LuInGa2O6 (space group R3), -0.8% biaxial strain in the (0001) plane
functional: DFT-PBEsol
theoretical smallest direct gap: 2.704 eV

scheelite-type strontium molybdate, +2% [001] uniaxial strain
functional: DFT-PBE
theoretical smallest direct gap: 3.712 eV

molybdenum sulfide selenide (space group C2/m), +2% biaxial strain in (100), no Poisson relaxation
functional: r2SCAN+rVV10
theoretical smallest direct gap: 1.324 eV

ordered W$_{0.5}$Mo$_{0.5}$SeTe (space group Imm2)
functional: rVV10
theoretical smallest direct gap: 0.885 eV

Ba2TiSnO6 (space group Pmm2), on the lattice of Pb2TiSnO6
functional: DFT-PBE
theoretical smallest direct gap: 2.853 eV

ZrI4 (space group P-43m), +2% biaxial strain in the (001) plane
functional: DFT (LDA)
theoretical smallest direct gap: 2.529 eV

LiLaHfTiO$_6$ (space group F$\bar{4}$3m)
functional: DFT-HSE06
theoretical smallest direct gap: 3.945 eV

Sr$_2$HfSnO$_6$ (space group P4/mmm)
functional: DFT-PBE
theoretical smallest direct gap: 3.386 eV

cubic perovskite barium zirconate, +2% biaxial strain in (110), no Poisson relaxation
functional: GW (G₀W₀@LDA)
theoretical smallest direct gap: 4.905 eV
measured: unstrained BaZrO3 (cubic perovskite, Pm-3m): smallest direct gap = 4.89 eV (UV-visible transmittance)

TiSiN$_2$O (space group Cc), at a pressure of 8 GPa
functional: vdW-DF-C09
theoretical smallest direct gap: 2.624 eV

cubic cadmium telluride, +1% uniaxial deformation along [111], cell otherwise fixed
functional: revPBE
theoretical smallest direct gap: 0.818 eV
measured: unstrained CdTe (cubic, F-43m): band gap = 1.44 eV (direct)

zinc-blende aluminum arsenide, -1% [111] uniaxial strain
functional: DFT (LDA)
theoretical smallest direct gap: 1.648 eV
measured: unstrained AlAs (F-43m): smallest direct gap = 3.13 eV (Gamma-Gamma)

lead hafnate (space group R3m)
functional: HSE06@PBE
theoretical smallest direct gap: 4.101 eV
measured: PbHfO3 (perovskite, Pbam): band gap = 3.4 eV (optical measurement)

CsCuO (space group Cmcm)
functional: GW (G₀W₀@PBE)
theoretical smallest direct gap: 1.558 eV

ordered In$_{0.125}$Ga$_{0.75}$Al$_{0.125}$N (space group Cm), -3% [100] uniaxial strain
functional: PBEsol+D3(BJ)
theoretical smallest direct gap: 1.772 eV

ordered Sn$_{0.25}$Ge$_{0.25}$Si$_{0.5}$O$_2$ (space group P3)
functional: HSE06@PBE
theoretical smallest direct gap: 4.875 eV